Simulation summary

* (0 0 1)-oriented As2 Ca1 Co4 surface in P4_2/mnm, t_film = 9.0 Å: r2SCAN density of states within about 0.2 eV of the Fermi energy 0.623 states/eV per atom, DOS spin polarization near E_F -36.93 %, largest atomic spin magnetic moment 1.845 μB
* CaMg2LaAg4 in R-3m, neutral Ag vacancy (14-fold site), 32-atom cell, from the pure elements: vdW-DF2 (remark: doubtful: it includes the strain energy of another functional's geometry) formation energy E_f 0.61 eV
* WSSe in Pnnm: GLLB-SC calculated E_gap 1.50 eV [experiment: WSSe (P3m1): optical gap = 1.84 eV (film, 1 layer, photoluminescence band centre)]
* Hf3ZrCo2 in Pmc21: PBEsol (remark: without LO-TO splitting) highest optical phonon frequency at Γ 226 cm⁻¹
* Al1 N1 O1 Zn1 in Pca2_1: MACE-MPA-0 (machine-learned potential) compression modulus 155 GPa
* 9R perovskite BaSiO3, nickel at the silicon position (Ni_Si) (site 1 of 2), Ni doping level: 8.33%: r2SCANh calculated width of the largest electronic gap close to E_F 2.682 eV, calculated energy of the lowest unoccupied state relative to the highest occupied state 2.682 eV
* Ca1 Ga3 Zn2 in P6/mmm, nickel at the zinc position (Ni_Zn), sublattice concentration 1/12: HISS density of states within about 0.4 eV of the Fermi energy 0.262 states/eV per atom
* Ba1 Ge4 Pd6 in P-6m2, zinc at the germanium position (Zn_Ge) (9-fold site), sublattice concentration 1/12: HSE06 density of states within about 0.4 eV of the Fermi energy 0.321 states/eV per atom
* As1 Br1 Cd1 Hg1 in Pmma, 2D sheet, number of layers: 2: LDA ionization energy 5.66 eV
* Cs2 F4 Sr1 in I4/mmm, thallium at the cesium position (Tl_Cs), sublattice concentration 1/10: HSE06 cell length a 4.761 Å, c lattice constant 14.94 Å, mean nearest-neighbor distance d_NN of the dopant site 2.542 Å, volume change per atom -0.735 %
* C3 Hf4 N3 Nb2 in P2/m: rev-vdW-DF2 density of states within about 0.4 eV of the Fermi energy 0.279 states/eV per atom
* In4Al3N7 in I-4m2, Pb substituting for In (site 1 of 2), 25% Pb: optB88-vdW (remark: doubtful) total magnetic moment per cell 0.056 μB, largest atomic spin magnetic moment 0.016 μB
* Al1 B2 P2 Sb1 in P3m1: HSE06 volume 16.7 Å³ per atom
* Co1 Ge4 Ni1 in Fmmm, silicon at the germanium position (Si_Ge), sublattice concentration 1/16: optB88-vdW density of states within about 0.4 eV of the Fermi energy 0.389 states/eV per atom
* In in I4/mmm: r2SCAN volume 26.3 Å³ per atom [experiment: volume = 25.49 Å³/atom (diffraction)]
* (10-11)-oriented ilmenite-type CaSnO3 surface, t_film = 18.2 Å: HSE06 calculated E_gap 3.79 eV [experiment: bulk CaSnO3 (R-3): band gap = 4.4 eV (powder, optical absorption)]